Simulation summary

Crystal	Symmetry	Method	Cell volume per atom [Å³ per atom]	lab value
cubic Mg3MoN4	I-43m, No. 217	HSE06 hybrid DFT	10	-
RaMn4FeGe2Sb	P4/mmm	r2SCAN meta-GGA	21	-
Ir2SbP3	P21	r2SCAN+rVV10	17	-
monoclinic disodium disilicate	P2/c, No. 13	r2SCAN meta-GGA	14	Na2Si2O5 (P21/c): volume 12.80 Å³/atom (diffraction)